First-principles data

compound & space group & system & theory & remark & result & experimental value \\
\hline
RuAg & P-6m2, no. 187 & - & SCAN & - & magnetic moment per atom 0.62 Bohr magnetons per atom & - \\
Tl2Ga2Se3Te & P3m1 & - & PBE+D3(BJ) & - & elastic constant C44 12.57 GPa & - \\
KAg2Cl3 & Immm, no. 71 & cell parameters taken from KNa2Cl3 & r2SCAN meta-GGA & - & calculated energy band gap 2.26 eV & - \\
Hf3As4 & I-43d, no. 220 & - & DFT (PBEsol) & - & DOS within ~0.4 eV of EF 0.204 states/eV per atom & - \\
MgScSe2I & I-4m2 & at 1.5 GPa & r2SCAN meta-GGA & without LO-TO splitting & highest Γ-point phonon frequency 305 1/cm & - \\
cuprite Cu2O & - & - & vdW-DF-cx & - & volume 12.9 Å^3/atom & volume = 12.97 Å³/atom (diffraction) \\
HfZr3Cr2N6 & P-3m1 & - & DFT (PBEsol) & - & DOS within ~0.4 eV of EF 0.399 states/eV per atom; degree of spin polarisation around EF 29.22 %; largest atomic spin magnetic moment 2.028 Bohr magnetons & - \\
TiZrMoSi6 & P2 & - & PET-MAD-S 1.6 (machine-learned potential) & without LO-TO splitting & highest Γ-point phonon frequency 391 1/cm & - \\